Relaxed structures from a DFT study of C on Zr's site in ZrO2 (P21/c); neutral, C relaxed off the site, like an interstitial beside a vacancy

They can include metastable forms, forms that only their symmetry keeps from distorting, and reference structures, such as a clean host or a free molecule. Many lattices were held, and may come from another functional.

A supercell with the defect (1 C, 48 O and 23 Zr atoms), relaxed in HSE06:
72
Lattice="6.0068 -5.2037 -5.2576 6.0068 5.2037 -5.2576 9.4308 0 5.2269" pbc="T T T"
O 11.194 1.445 -7.813
O 11.68 -1.441 -7.71
O 13.794 0.988 -7.44
O 8.467 0.844 -7.025
Zr 10.252 -0.217 -6.826
Zr 15.505 -0.237 -6.68
Zr 7.296 2.45 -6.353
O 14.192 -1.646 -6.124
O 9.022 -1.775 -5.965
O 9.071 3.479 -6.05
O 16.089 1.265 -5.396
O 10.878 1.301 -5.287
O 6.143 3.842 -5.288
O 6.278 -1.291 -5.132
O 16.523 -1.263 -5.13
O 11.409 -1.225 -5.141
O 13.33 1.573 -4.683
O 8.062 1.835 -4.378
O 8.095 -3.656 -4.317
Zr 14.955 -2.404 -4.18
Zr 9.922 -2.298 -4.17
Zr 9.825 2.76 -4.214
Zr 14.948 2.827 -4.209
Zr 4.742 -2.471 -4.133
Zr 6.904 0.216 -3.751
Zr 12.093 0.242 -3.733
Zr 17.215 0.245 -3.701
O 8.591 4.701 -3.536
C 8.097 -4.541 -3.404
O 8.651 -0.883 -3.446
O 13.768 -0.923 -3.432
O 18.854 -0.915 -3.403
O 10.484 -3.839 -2.762
O 5.346 1.294 -2.773
O 15.612 1.355 -2.786
O 10.513 1.341 -2.747
O 16.078 -1.366 -2.526
O 5.859 -1.296 -2.54
O 10.991 -1.31 -2.532
O 10.833 3.872 -2.55
O 12.809 -4.288 -1.893
O 7.687 0.903 -1.852
O 12.894 0.981 -1.923
O 2.516 0.888 -1.831
Zr 4.225 -0.204 -1.572
Zr 9.379 -0.21 -1.551
Zr 14.549 -0.223 -1.534
Zr 16.705 -2.835 -1.166
Zr 6.458 2.382 -1.166
Zr 6.384 -2.763 -1.128
Zr 11.671 -2.796 -1.112
Zr 11.656 2.375 -1.097
O 8.175 -1.714 -0.845
O 13.305 -1.635 -0.787
O 13.21 3.618 -0.768
O 15.111 -3.811 -0.293
O 10.064 1.272 -0.154
O 15.224 1.226 -0.143
O 4.907 1.279 -0.129
O 5.396 -1.274 0.081
O 10.5 -1.269 0.077
O 12.429 1.678 0.732
O 12.399 -3.503 0.774
O 7.249 1.706 0.753
Zr 14.147 2.888 1.068
Zr 6.062 0.244 1.508
Zr 11.23 0.199 1.482
O 7.697 -0.968 1.83
O 12.92 -0.926 1.817
O 9.644 1.322 2.426
O 10.095 -1.321 2.665
Zr 8.551 -0.215 3.736
